- cubic diarsenic trioxide: LDA average volume per atom 14.8 Å³ per atom; vs experimental value: volume = 16.98 Å³/atom (diffraction)
- YAlN2 (#115): MACE-MPA-0+D3(BJ) (machine-learned potential) average volume per atom 13.9 Å³ per atom
- Zr2NbCN2 (#8), Cm ordering, 56% unlike pairs: MACE-MPA-0 (machine-learned potential) average volume per atom 12.9 Å³ per atom
- Pb3ZrSn2O9 (#25), +0.5% (001) biaxial strain: PET-OMAD-S (machine-learned potential) average volume per atom 14.0 Å³ per atom
- Fe (I4/mmm), +1.6% biaxial strain in the (001) plane: GGA-PBE average volume per atom 11.0 Å³ per atom; vs experimental value: unstrained Fe (Im-3m): volume = 11.77 Å³/atom (300 K, diffraction)
- GeSiO4 (#216): r²SCAN average volume per atom 19.0 Å³ per atom
- cuprostibite (dicopper antimonide), -1.5% (001) biaxial strain: GGA-PBE average volume per atom 16.4 Å³ per atom; vs experimental value: unstrained Cu2Sb (P4/nmm): volume = 16.28 Å³/atom (diffraction)
- PbAl2S4 (#66): GGA-PBEsol average volume per atom 22.5 Å³ per atom
- HfNb5N6 (#12): GGA-PBE average volume per atom 11.0 Å³ per atom
- HfZrS4 (P-4m2): PET-OMAD-S (machine-learned potential) average volume per atom 19.9 Å³ per atom
- rock-salt TiC (Fm-3m): GGA-PBEsol average volume per atom 9.9 Å³ per atom; vs experimental value: volume = 10.13 Å³/atom (diffraction)
- HfZrSe4 (#119), +2.25% (001) biaxial strain: PET-OMat-S (machine-learned potential) average volume per atom 27.8 Å³ per atom
- NiNaF3 (#221): GGA-PBEsol (remark: doubtful) average volume per atom 11.7 Å³ per atom; vs experimental value: NiNaF3 (Pnma): volume = 11.42 Å³/atom (293 K, diffraction)
- Y2Ag5Al (#166): GGA-PBE average volume per atom 20.4 Å³ per atom
- disodium oxide (#224): MACE-MPA-0 (machine-learned potential) average volume per atom 21.1 Å³ per atom; vs experimental value: Na2O (Fm-3m): volume = 14.25 Å³/atom (diffraction)
- PdNi3Si4 (#6): r²SCAN average volume per atom 12.7 Å³ per atom
- ScGaN2 (#123), +0.8% uniaxial strain parallel to [110]: GGA-PBE average volume per atom 10.8 Å³ per atom
- WAl5 (P6322): PET-OMAD-S (machine-learned potential) average volume per atom 15.1 Å³ per atom
- FeCo3 (#221): PET-OMat-S (machine-learned potential) average volume per atom 11.1 Å³ per atom
- Co4HfNbSi4 (#65), +0.8% (010) biaxial strain: GGA-PBE average volume per atom 13.3 Å³ per atom
- Sr2HfTiO6 (#123): GGA-PBEsol average volume per atom 12.8 Å³ per atom
- TaTi2CoSi4 (#47): PET-OMat-S (machine-learned potential) average volume per atom 14.2 Å³ per atom
- In2GaAlO6 (#187), under an applied pressure of 6 GPa: WC average volume per atom 11.1 Å³ per atom
- Zr3Si3N8 (#146): MACE-MPA-0+D3(BJ) (machine-learned potential) average volume per atom 11.6 Å³ per atom